DFT results

Mg2SeTe [R3m] (biaxial ε_∥ = -1.2%, (0001) plane) was studied in r²SCAN, where its lattice constant a equals 4.326 Å, its lattice constant c equals 21.72 Å, its density equals 3.611 g/cm³, its mean distance to the nearest neighbour equals 2.622 Å, its shortest distance from Te to its first shell of neighbours equals 2.731 Å and its longest distance from Te to its first shell of neighbours equals 2.787 Å.
Ba5P4 [Cmce] (biaxial ε_∥ = +1.5%, (001) plane) was studied in r²SCAN, where its lattice constant a equals 16.88 Å, its lattice constant b equals 8.522 Å, its lattice constant c equals 8.409 Å, its density equals 4.452 g/cm³, its mean distance to the nearest neighbour equals 3.043 Å and its shortest distance from Ba to its first shell of neighbours equals 3.248 Å. Measurements on Ba5P4 (Cmce) find a = 16.521, b = 8.342, c = 8.422 Å (on the paper's own axes).
Within r²SCAN, Zn3PI3 [Pm] is found to have a lattice constant a of 6.915 Å, a lattice constant b of 4.139 Å, a lattice constant c of 7.347 Å, a density of 4.800 g/cm³, a mean distance to the nearest neighbour of 2.472 Å and a β of the conventional cell of 90.12 °. When Zn3PI3 (disordered defect zincblende, F-43m) is measured, the density is 4.87 g/cm³.
HgN2 [C2/m] was studied in GGA-PBEsol, where its lattice constant a equals 3.402 Å, its lattice constant b equals 5.758 Å, its density equals 4.970 g/cm³, its mean distance to the nearest neighbour equals 1.849 Å and its β of the conventional cell equals 94.83 °.
Mg2Si2PSb3 [C2] was studied in r²SCAN, where its lattice constant a equals 12.79 Å, its lattice constant b equals 6.277 Å, its lattice constant c equals 6.164 Å, its density equals 3.779 g/cm³, its mean distance to the nearest neighbour equals 2.463 Å and its β of the conventional cell equals 117.2 °.
AgCuZn2 [I4/mmm] was studied in r²SCAN, where its lattice constant a equals 3.938 Å, its lattice constant c equals 7.247 Å, its density equals 8.928 g/cm³ and its mean distance to the nearest neighbour equals 2.676 Å.
Within GGA-PBEsol, AgZn3InS5 [P1] is found to have a lattice constant a of 6.386 Å, a lattice constant b of 6.733 Å, a lattice constant c of 10.30 Å, a density of 4.594 g/cm³ and a mean distance to the nearest neighbour of 2.344 Å.
TiAg2 [P6/mmm] was studied in r²SCAN, where its lattice constant a equals 4.656 Å, its lattice constant c equals 2.705 Å, its density equals 8.617 g/cm³, its mean distance to the nearest neighbour equals 2.694 Å and its mean distance from Ag to its 11 nearest neighbours equals 2.867 Å.
Ti2Sn [P6_3/mmc] (under an applied pressure of 4 GPa) was studied in r²SCAN, where its lattice constant a equals 4.683 Å, its lattice constant c equals 5.561 Å, its density equals 6.743 g/cm³, its mean distance to the nearest neighbour equals 2.729 Å, its shortest distance from Sn to its first shell of neighbours equals 2.704 Å and its longest distance from Sn to its first shell of neighbours equals 3.040 Å. When Ti2Sn (hP6, P63/mmc) at ambient pressure is measured, a = 4.65 Å.
LaLuO3 [P3m1] (under an applied pressure of 6 GPa) was studied in GGA-PBEsol, where its lattice constant a equals 3.717 Å, its lattice constant c equals 5.725 Å, its density equals 8.773 g/cm³, its mean distance to the nearest neighbour equals 2.249 Å, its shortest distance from La to its first shell of neighbours equals 2.299 Å and its longest distance from La to its first shell of neighbours equals 2.561 Å.
Within r2SCAN+rVV10, SnSe [P3m1] (-1.2% biaxial strain in the (0001) plane) is found to have a lattice constant a of 3.874 Å, a lattice constant c of 4.656 Å, a density of 5.425 g/cm³, a mean distance to the nearest neighbour of 2.731 Å, a shortest distance from Sn to its first shell of neighbours of 2.731 Å and a longest distance from Sn to its first shell of neighbours of 2.731 Å. When unstrained SnSe (orthorhombic distorted rock salt, Pnma) is measured, the density is 6.18 g/cm³ (300 K).
MgRhF6 [R-3] was studied in r²SCAN (remark: doubtful: two programs disagree under PBEsol), where its lattice constant a equals 4.995 Å.
ReB2 [R-3m] (-0.8% biaxial strain in the (10-10) plane) was studied in r²SCAN, where its lattice constant a equals 2.970 Å, its lattice constant c equals 20.82 Å, its density equals 13.11 g/cm³, its mean distance to the nearest neighbour equals 1.905 Å, its shortest distance from Re to its first shell of neighbours equals 2.156 Å and its longest distance from Re to its first shell of neighbours equals 2.470 Å. Experimentally, unstrained ReB2 (hexagonal, P63/mmc) has a density of 12.68 g/cm³ (theoretical density from lattice).
Within r²SCAN, CsRbLa2O4 [P-6m2] is found to have a lattice constant a of 3.749 Å, a lattice constant c of 13.43 Å, a density of 5.691 g/cm³ and a mean distance to the nearest neighbour of 2.617 Å.
Within r2SCAN+D3(BJ), SnPtS2Se2 [C2/m] is found to have a lattice constant a of 13.32 Å, a lattice constant b of 3.670 Å, a lattice constant c of 6.347 Å, a density of 6.384 g/cm³, a mean distance to the nearest neighbour of 2.476 Å and a β of the conventional cell of 116.0 °.
Within HSE06, SnB2TiS6 [R-3] (biaxial ε_∥ = +1%, (0001) plane) is found to have a lattice constant a of 6.040 Å, a lattice constant c of 19.36 Å, a density of 3.099 g/cm³, a mean distance to the nearest neighbour of 1.987 Å, a shortest distance from S to its first shell of neighbours of 1.815 Å and a longest distance from S to its first shell of neighbours of 1.815 Å.
Within r²SCAN, Rb2AcBiS4 [P2/m] (at 2 GPa) is found to have a lattice constant a of 7.350 Å, a lattice constant b of 4.260 Å, a lattice constant c of 7.947 Å, a density of 5.159 g/cm³, a mean distance to the nearest neighbour of 2.983 Å and a shortest distance from Rb to its first shell of neighbours of 3.258 Å.
Within r²SCAN, Ta4NiCo [I422] (+1% uniaxial strain along [001]) is found to have a lattice constant a of 6.118 Å, a lattice constant c of 4.952 Å, a density of 15.08 g/cm³, a mean distance to the nearest neighbour of 2.565 Å, a shortest distance from Co to its first shell of neighbours of 2.476 Å and a longest distance from Co to its first shell of neighbours of 2.610 Å.
Ta3NbAs4O4 [P1] was studied in r²SCAN, where its lattice constant a equals 5.517 Å, its lattice constant b equals 5.711 Å, its lattice constant c equals 6.040 Å, its density equals 8.856 g/cm³ and its mean distance to the nearest neighbour equals 2.198 Å.
Within r²SCAN, Sc3Ru2Ga [P4/mmm] is found to have a lattice constant a of 3.259 Å, a lattice constant c of 9.683 Å, a density of 6.567 g/cm³ and a mean distance to the nearest neighbour of 2.770 Å.
Within r²SCAN, InSbTe2 [P4/mmm] is found to have a lattice constant a of 4.445 Å, a lattice constant c of 6.267 Å, a density of 6.596 g/cm³ and a mean distance to the nearest neighbour of 3.134 Å.
Within HSE06, Be2Cd2SeTe3 [Amm2] is found to have a lattice constant a of 4.147 Å, a lattice constant b of 8.374 Å, a lattice constant c of 12.35 Å, a density of 5.455 g/cm³, a mean distance to the nearest neighbour of 2.488 Å and a mean distance from Be to its 4 nearest neighbours of 2.447 Å.
Within r²SCAN, ZrTa2C2 [Immm] is found to have a lattice constant a of 3.236 Å, a lattice constant b of 4.338 Å, a lattice constant c of 9.935 Å, a density of 11.36 g/cm³ and a mean distance to the nearest neighbour of 2.206 Å.
Within r²SCAN, CsK2TlCl4 [P2/m] (biaxial ε_∥ = +0.8%, (001) plane) is found to have a lattice constant a of 7.987 Å, a lattice constant b of 4.609 Å, a lattice constant c of 7.986 Å, a density of 3.337 g/cm³, a mean distance to the nearest neighbour of 3.195 Å and a shortest distance from Tl to its first shell of neighbours of 3.293 Å.
Ta4WMo [P4/mmm] was studied in r²SCAN, where its lattice constant a equals 3.237 Å, its lattice constant c equals 9.840 Å, its density equals 16.17 g/cm³ and its mean distance to the nearest neighbour equals 2.776 Å.
marcasite-type RuAs2 [Pnnm] (+2% uniaxial deformation along [001]) was studied in r²SCAN, where its lattice constant a equals 5.401 Å, its lattice constant b equals 6.200 Å, its lattice constant c equals 3.061 Å, its density equals 8.130 g/cm³, its mean distance to the nearest neighbour equals 2.456 Å and its shortest distance from As to its first shell of neighbours equals 2.456 Å. In the lab, RuAs2 (Pnnm) shows a = 5.41, b = 6.17 Å (on the paper's own axes). In the lab, unstrained RuAs2 (marcasite, Pnnm) shows a density of 8.25 g/cm³ (from X-ray cell).
Within r²SCAN, Ca2V2O7 [P-1] (biaxial ε_∥ = +1%, (001) plane) is found to have a lattice constant a of 6.728 Å, a lattice constant b of 7.012 Å, a lattice constant c of 7.011 Å, a density of 3.334 g/cm³, a mean distance to the nearest neighbour of 1.825 Å and a shortest distance from O to its first shell of neighbours of 1.657 Å. In experiments on Ca2V2O7 (P-1), a = 6.668, b = 6.923, c = 7.018 Å (powder XRD, on the paper's own axes).
Cd2Hg2SeTe3 [P3m1] was studied in r²SCAN, where its lattice constant a equals 4.572 Å, its lattice constant c equals 14.98 Å, its density equals 6.658 g/cm³ and its mean distance to the nearest neighbour equals 2.778 Å.
NaCuHgSnSe4 [I-4] was studied in r²SCAN, where its lattice constant a equals 5.870 Å, its lattice constant c equals 12.73 Å, its density equals 5.466 g/cm³, its mean distance to the nearest neighbour equals 2.527 Å, its shortest distance from Hg to its first shell of neighbours equals 2.697 Å and its longest distance from Hg to its first shell of neighbours equals 2.697 Å.
Within r²SCAN, BiGaO3 [Cm] (under an applied pressure of 3 GPa) is found to have a lattice constant a of 5.216 Å, a lattice constant b of 5.199 Å, a lattice constant c of 4.651 Å, a density of 8.609 g/cm³, a mean distance to the nearest neighbour of 1.947 Å and a shortest distance from O to its first shell of neighbours of 1.820 Å.
Within GGA-PBEsol, TaTe4 [P4/mcc] is found to have a lattice constant a of 6.508 Å, a lattice constant c of 6.791 Å, a density of 7.982 g/cm³ and a mean distance to the nearest neighbour of 2.865 Å. In the lab, it shows a = 6.51, c = 6.81 Å (powder X-ray diffraction).
Ag2Al2SSe3 [C2] (+3.6% uniaxial strain along [100]) was studied in r²SCAN, where its lattice constant a equals 12.67 Å, its lattice constant b equals 5.873 Å, its lattice constant c equals 5.842 Å, its density equals 4.681 g/cm³, its mean distance to the nearest neighbour equals 2.393 Å and its shortest distance from S to its first shell of neighbours equals 2.285 Å.